Computed values

Crystal & Space group & Case & Functional & Remark & Result & experimental value \\
\hline
Ge$_{2}$NpPd$_{2}$ & I4/mmm, #139 & - & PBEsol+SOC & - & magnetic moment 0.7 μ_B/atom & - \\
ordered MoSi$_{0.5}$Ge$_{1.5}$(0 1 0) slab & Cm, #8 & 6.5 Å thick & MACE-MPA-0 (machine-learned potential) & - & surface energy 2.0 J m-2 & - \\
PdTaZn$_{2}$ & P4/mmm, #123 & - & r2SCAN & - & DOS near E$_{F}$ (about ±0.2 eV) 0.395 states/eV per atom; ⟨v$_{F}$⟩ 5.916 10⁵ m/s & - \\
CuKSe & P6$_{3}$/mmc, #194 & - & r2SCAN & - & cell length a 4.157 Å; lattice constant c 9.651 Å & a = 4.18 Å \\
Ti2Pd2Sn & R-3m & - & MACE-MPA-0 (machine-learned potential) & - & V/N 17 Å^3/atom & - \\
Al$_{2}$PTi$_{6}$ & P$\bar{6}$2m, #189 & neutral Ti vacancy (13-fold site), supercell size: 54 atoms & r2SCAN & - & DOS near E$_{F}$ (about ±0.4 eV) 0.870 states/eV per atom & - \\
Cu$_{3}$GaMg$_{2}$ & P6$_{3}$/mmc, #194 & Ga-site Sn, Sn doping level: 16.7% & r2SCAN & - & DOS near E$_{F}$ (about ±0.4 eV) 0.248 states/eV per atom & - \\
AlGaIn4Sb6 & Pmm2 & P_Sb center (site 1 of 6), 1/12 substitution & PBEsol & doubtful & ΔE$_{sub}$ 0.2 eV & - \\
AlCHf$_{3}$N & P$\bar{3}$m1, #164 & - & r2SCAN+SOC & - & DOS near E$_{F}$ (about ±0.4 eV) 0.326 states/eV per atom & - \\
Lu$_{2}$NbO$_{8}$V & C2, #5 & - & HSE06 & doubtful: it includes the strain energy of another functional's geometry & energy of mixing ΔE$_{mix}$ (reference states: LuNbO$_{4}$ and LuVO$_{4}$, both in space group C2/c) 8.377 meV atom⁻¹ & - \\
CuMoNi(11$\bar{2}$0) slab & P$\bar{6}$m2, #187 & 8.2 Å thick & r2SCAN & - & DOS near E$_{F}$ (about ±0.2 eV) 1.054 states/eV per atom & - \\
Ba3PtO4 & I4/mmm & - & r2SCAN & - & cell length a 6.404 Å; lattice constant c 7.106 Å & - \\
Ga2Al6N7P & P3m1 & Zn substituting for Ga (next to 1 N), 25% Zn & HSE06 & - & DOS near E$_{F}$ (about ±0.4 eV) 0.039 states/eV per atom & - \\
chalcopyrite As$_{2}$CdSn & - & - & PBEsol+D3(BJ)+U & - & V/N 27 Å^3/atom & - \\
AuGaPt$_{6}$ & P4/mmm, #123 & neutral Pt vacancy (next to 4 Au and 8 Pt), pure-element reservoirs, 32-atom supercell & r2SCAN+SOC & - & formation energy E$_{f}$ 1.0 eV & - \\
RhCr3S6 & R-3 & - & PBEsol & - & DOS near E$_{F}$ (about ±0.4 eV) 0.399 states/eV per atom; degree of spin polarisation around E$_{F}$ 37.55 %; max. atomic spin moment m$_{s}$ 2.406 μ_B & - \\
La$_{5}$Ru$_{2}$Zn & Fmmm, #69 & neutral N in an interstitial position, pure-element reservoirs, 32-atom supercell & r2SCAN+D3(BJ) & - & formation energy E$_{f}$ -1.7 eV & - \\
Sc4InGaN2 & P-6m2 & (11-20) surface, 4.8 Å film & SevenNet-l3i5 (machine-learned potential) & - & surface energy 1.1 J m-2 & - \\
NbS$_{4}$Sn & C2/m, #12 & - & r2SCAN & doubtful: it includes the strain energy of another functional's geometry & E$_{f}$ -0.8 eV per atom & - \\
Si$_{2}$VZr$_{2}$ & P4/mbm, #127 & - & SOGGA & - & calculated E$_{gap}$ 0.0 eV & - \\
BiTe$_{2}$ & C2/m, #12 & atomically thin sheet, N = 2 layers & rVV10 & - & average electron effective mass 0.37 m₀ & - \\
As$_{3}$In$_{6}$P$_{2}$Sb & P1, #1 & neutral P vacancy (site 2 of 2), supercell size: 24 atoms & HSE06 & - & calculated electronic gap between occupied and empty levels 0.000 eV & - \\
BaSiGe & Amm2 & - & LDA & doubtful: it includes the strain energy of another functional's geometry & energy of mixing ΔE$_{mix}$ (reference states: BaSi$_{2}$ and BaGe$_{2}$, both in space group P6/mmm) 27.07 meV atom⁻¹ & - \\
CFe$_{2}$PSc & Cmcm, #63 & - & vdW-DF2 & - & calculated E$_{gap}$ 0.0 eV & - \\
Al$_{5}$NiRh$_{2}$Ru$_{2}$ & - & slab model of the (110) surface, ≈8 Å thick, Ru → Pt substitution at the outermost Ru sites & PBEsol & - & mean nearest-neighbour distance 2.516 Å; out-of-plane distance between the outermost atoms 6.482 Å; shortest interatomic distance between a substituted site and the remainder of the film 2.544 Å & - \\
In2Ga2BAs5 & I-4m2 & - & LDA & - & calculated E$_{gap}$ 0.0 eV & - \\
AuCu$_{5}$ & P$\bar{6}$2m, #189 & neutral Cu vacancy (next to 3 Au and 9 Cu), supercell size: 36 atoms & r2SCAN+D3(BJ) & - & DOS near E$_{F}$ (about ±0.4 eV) 0.284 states/eV per atom & - \\
BaCaP2 & P-6m2 & - & PBEsol & - & V/N 28 Å^3/atom & - \\
Sr2Ni2SnGe3 & Cm & - & PBEsol & - & E$_{f}$ -0.6 eV per atom & - \\
Fe2Co3Ni4 & C2/m & - & MEAM (force field) & doubtful: it relaxed to a cell whose proportions differ from the given one's by over 8% & Voigt–Reuss–Hill shear modulus 81.09 GPa; Young's modulus (Voigt–Reuss–Hill average) 214.3 GPa; Poisson's ratio (Voigt–Reuss–Hill average) 0.321; v$_{L}$ (polycrystal) 5.989 km s⁻¹; isotropic aggregate V$_{S}$ 3.073 km s⁻¹; θ$_{D}$^el 457.4 K & - \\
stishovite (SiO2) & P42/mnm & - & HSE06 & - & V/N 8 Å^3/atom & volume 7.77 Å³/atom (diffraction) \\
MgHfTi2O7 & C2 & neutral Li interstitial, 33-atom cell & r2SCAN+rVV10 & - & total magnetic moment per cell 1 μ_B; max. atomic spin moment m$_{s}$ 0.337 μ_B & - \\